With DFT (r2SCAN), we obtain for monoclinic ScZr2Ni2 (C2/m) a width of the energy range where the principal components of Re ε differ in sign of 0.00 eV and an average imaginary part of the interband relative permittivity (800–2500 nm) of 43. With r2SCAN+U+rVV10, we obtain for monoclinic InCrI6 (C2) a centre of gravity of the occupied I 5p states with respect to the top of the valence band of -1.75 eV. With DFT (r2SCAN), we obtain for monoclinic CuRh2Se4 (C2/m) a C_abs/V of a small sphere in water (400–700 nm) of 16 μm²/μm³ and a C_abs/V of a small sphere in water (700–1350 nm) of 5.8 μm²/μm³. Calculations on wurtz-stannite AgCd2GaSe4 (Pmn21) with r2SCAN+rVV10 yield a splitting of the top two valence bands of 0.01 eV. Calculations on Li2UHf2Se6 (C2/m) with DFT (r2SCAN) yield an average volume per atom of 23.3 Å^3/atom. Calculations on rhombohedral LaMgIn4O8 (R3m) with DFT (r2SCAN) yield a Re εr at 633 nm wavelength of 1.5 and an imaginary part of the dielectric function at 633 nm of 0.92. Calculations on orthorhombic CuScGeTe3 (Cmcm) with hybrid DFT (HSE06) yield a theoretical band gap of 0.00 eV. Calculations on hexagonal Ti2VB6 (P6/mmm) with DFT (r2SCAN) (remark: metallic, and in good metals electrons carry most of the heat) yield an electron thermal conductivity ke at 300 K (WF law) of 100 W/m·K, a bulk/shear modulus ratio of 1.04, a longitudinal wave velocity of 11.4 km s⁻¹, a shear-wave speed cs of 7.43 km s⁻¹, a Debye velocity of 8.15 km s⁻¹, a Debye temperature of 1200 K and a minimum lattice thermal conductivity of 3.6 W/m·K. With DFT (r2SCAN), we obtain for tetragonal TiAgZn4 (P4/mmm) an E_f of -0.12 eV atom⁻¹. With DFT (r2SCAN), we obtain for tetragonal distrontium iridium tetroxide (I4/mmm) an ε2 at 3 eV excluding the intraband (Drude) term of 1.2 and an ε2 at 5 eV excluding the intraband (Drude) term of 2.0. With DFT (r2SCAN), we obtain for orthorhombic ZrGa2 (Cmmm) a second-order elastic constant C11 of 204 GPa, a second-order elastic constant C12 of 62.6 GPa, a second-order elastic constant C13 of 75.1 GPa, a second-order elastic constant C22 of 182 GPa, a second-order elastic constant C23 of 64.5 GPa and a second-order elastic constant C33 of 193 GPa. Calculations on rhombohedral AgIn12Sn6 (R-3) with DFT (r2SCAN) yield an average volume per atom of 26.4 Å^3/atom. Calculations on triclinic Bi3O2(AsO4)2 (P-1) with r2SCAN shifted to the HSE06 gap yield a refractive index (589 nm, nearly ⊥ bc plane) of 2.15, a n (λ = 589 nm, E at 8° to c) of 2.33 and a principal refractive index at 589 nm approximately along b* of 2.55. Calculations on hexagonal Hf4GaC2Bi (P-6m2) with DFT (r2SCAN) yield a R(450 nm) of 45 %, a R(550 nm) of 52 %, a R(633 nm) of 54 % and a R(650 nm) of 56 %. Calculations on cubic NiPdPtGa (F-43m) with DFT (r2SCAN) yield an average spin moment ms per Ni site including the moments it induces of 0.52 μB. With DFT (r2SCAN), we obtain for SmNi2P2 (I4/mmm) a bulk modulus B0 of 149 GPa. Calculations on rhombohedral palladium (R-3m) with DFT (r2SCAN) (remark: metallic, and in good metals electrons carry most of the heat) yield an electron thermal conductivity ke at 300 K (WF law) of 41 W/m·K, a bulk/shear modulus ratio of 3.32, a longitudinal wave velocity of 4.67 km s⁻¹, a shear-wave speed cs of 2.17 km s⁻¹, a Debye velocity of 2.44 km s⁻¹, a Debye temperature of 295 K and a minimum lattice thermal conductivity of 0.82 W/m·K. Experiment gives Pd (Fm-3m) a longitudinal speed of sound of 4.68 km/s (polycrystal) and a transverse speed of sound of 1.958 km/s (298 K, quasi-isotropic). Experiment gives Pd (fcc, Fm-3m) a Debye temperature of 274 K. With DFT (r2SCAN), we obtain for tetragonal MoCrB2 (I41md) a size of the Cr NMR quadrupolar coupling CQ of 4.05 MHz and a highest ν_NQR(Cr) of 2.03 MHz. With DFT (r2SCAN), we obtain for SrAu2 (I41/amd) a R(450 nm) of 50 %, a R(550 nm) of 49 %, a R(633 nm) of 41 % and a R(650 nm) of 40 %. Calculations on hexagonal ScZnSi (P63/mmc) with DFT (r2SCAN) yield a worst-axis ρ0λ of 17.7 ×10⁻¹⁶ Ω m². With DFT (r2SCAN), we obtain for orthorhombic Y2Ag4Zn3 (Fmmm) (remark: elastically unstable) a second-order elastic constant C44 of 45.4 GPa, a second-order elastic constant C55 of -24.6 GPa and a second-order elastic constant C66 of 40.9 GPa. Calculations on monoclinic Sr2Ag6ZnIn (C2/m) with DFT (r2SCAN) yield a per-atom electron population of the occupied In(5p) states of 3.0 and an occupied In 5p band centre relative to EF of -2.08 eV. Calculations on InAlVF6 (P312) with r2SCAN+U yield a saturation magnetization of 0.25 T. With r2SCAN+U, we obtain for monoclinic Na2UO3 (C2/m) an average Bader volume of Na of 8.6 Å^3, an average Bader volume of U of 17.3 Å^3 and an average Bader volume of O of 17.2 Å^3.